trigonal SiC (P3m1), +3% (11-20) biaxial strain, out-of-plane dimension fixed | GFN1-xTB (tight binding) | wavenumber of the lowest-lying optical phonon at the Brillouin zone centre (negative if imaginary): 144.7 cm^-1
tetragonal Pt8Ta (I4/mmm), uniaxial strain ε = -1.6% along [100] | r2SCAN+D3(BJ)-ATM | volume: 15.3 Å³/atom
rhombohedral LuKS2 (R-3m), same cell size and shape as KInS2 | DFT-r2SCAN | average nearest-neighbor distance: 2.799 Å | mean distance between the lutetium site and the 6 closest atoms: 2.689 Å
tetragonal MgCaSe2 (P4/mmm), (100) biaxial strain, ε = -1% | PET-OMAD-S+D3(BJ) (machine-learned potential) | ΔE vs. the undeformed cell: 1.781 meV atom⁻¹ | direction-averaged in-plane stress σip (positive for tension): -1.323 GPa
orthorhombic BaSeI (Immm) | rVV10 | calculated direct band gap: 1.777 eV
hexagonal ordered Sn0.5Ge0.5 (P-6m2), uniaxial strain ε = -1.5% along [0001] | r2SCAN+SOC | volume: 28.5 Å³/atom
monoclinic SnRuMn2Sc2 (C2/m) | r2SCAN+rVV10 | average DOS within approximately ±0.4 eV of the Fermi level: 0.635 states/eV per atom | DOS spin polarization near EF: -27.06 % | maximum local spin moment: 3.838 μB
tetragonal LuYPSbO8 (I-4m2), same cell size and shape as YLuPAsO8 | DFT-r2SCAN | average nearest-neighbor distance: 1.772 Å | mean distance between the antimony site and the 4 closest atoms: 1.833 Å
orthorhombic MnNb2Ti (Immm) | DFT-r2SCAN | volume: 15.7 Å³/atom
trigonal ZrHf3CN3 (P3m1) | PET-OMat-S (machine-learned potential) | formation energy per atom: -1.53 eV atom⁻¹
orthorhombic MgGeO3 (Pmma) | PET-OMat-S+D3(BJ) (machine-learned potential) | volume: 11.5 Å³/atom; vs lab value: MgGeO3 (C2/c): volume 10.88 Å³/atom (293 K, diffraction)
rocksalt YN (Fm-3m), uniaxial ε_[001] = +3%, ε⊥ = 0 | TM | ΔE vs. the undeformed cell: 12.00 meV atom⁻¹ | uniaxial tensile stress (negative in compression): 8.541 GPa
orthorhombic RhIrSr2N2 (Pmmm) | SCAN+rVV10 | volume: 18.2 Å³/atom
trigonal Pd2ZrLaGe2 (P-3m1) | DFT-PBEsol | calculated band gap Eg: 0.00 eV
C2N2 (Pbca), at 4 GPa | r2SCAN+D3(BJ) | volume: 12.7 Å³/atom
Ge3Si7 (Imm2) | DFT-r2SCAN | formation energy per atom: 0.01 eV atom⁻¹
tetragonal FeCs2GeTe4 (I-42m) | r2SCAN+rVV10 (remark: doubtful) | average electron effective mass: 1.16 m₀
hexagonal Au2Pd3Sr (P6/mmm) | MS-B86bl | volume: 19.5 Å³/atom
tetragonal Al2CO (P-4m2), (001) biaxial strain, ε = +1.5% | DFT-r2SCAN | a: 3.321 Å | c: 4.044 Å | density: 3.051 g/cc | average nearest-neighbor distance: 1.935 Å | minimum first-shell distance around C: 1.925 Å | longest C–neighbour distance in the first coordination sphere: 1.925 Å; vs lab value: unstrained Al2CO (wurtzite, P63mc): density 3.09 g/cm³ (X-ray density)
orthorhombic ZnCa3O4 (Cmmm) | DFT-HSE06 | calculated direct band gap: 4.675 eV
tetragonal K2Cs2OCl2 (I4/mmm) | SevenNet-l3i5 (machine-learned potential) | K0: 18 GPa
cubic InBa3O (Pm-3m) | DFT-PBEsol | average DOS within approximately ±0.4 eV of the Fermi level: 0.780 states/eV per atom
Ba3SrAu2O4I2 (Cm) | MACE-MPA-0 (machine-learned potential) | volume: 28.8 Å³/atom
tetragonal Al5NiRu4 (P4/mmm) | PET-OMat-S (machine-learned potential) | K0: 185 GPa
monoclinic CdCu2SiO4 (C2/m) | DFT-PBEsol | Voigt–Reuss–Hill shear modulus: 49.76 GPa | E_VRH: 134.2 GPa | νH: 0.348 | longitudinal sound velocity vl (polycrystalline): 5.991 km s⁻¹ | vt (polycrystal): 2.892 km s⁻¹
orthorhombic SnZn2BaGe (Imm2) | DFT-HSE06 | average DOS within approximately ±0.2 eV of the Fermi level: 0.215 states/eV per atom
Al2SeS (R3m) | PET-MAD-S 1.6+D3(BJ) (machine-learned potential) | elastic stiffness constant C44: 3.97 GPa | νH: 0.243
orthorhombic AgC2N3 (Pnma), uniaxial strain ε = -1% along [001] | GW (G₀W₀@PBE) | calculated band gap Eg: 5.47 eV
tetragonal In2TiSc5N2 (I4/mmm) | optPBE-vdW | average DOS within approximately ±0.4 eV of the Fermi level: 0.564 states/eV per atom | ΔE_mix vs. Pm-3m Ti3InN and Pm-3m Sc3InN: 16.53 meV atom⁻¹
rhombohedral MoTa2N3 (R32) | TPSS | volume: 10.7 Å³/atom
ScPdNi4 (F-43m), +1.5% uniaxial strain along [110] | DFT-PBEsol | average DOS within approximately ±0.2 eV of the Fermi level: 1.157 states/eV per atom | ΔE vs. the undeformed cell: 1.998 meV atom⁻¹ | uniaxial tensile stress (negative in compression): 3.348 GPa
BeCu2Br4 (I-42m) | GFN1-xTB (tight binding) | Debye temperature from elastic constants: 176.1 K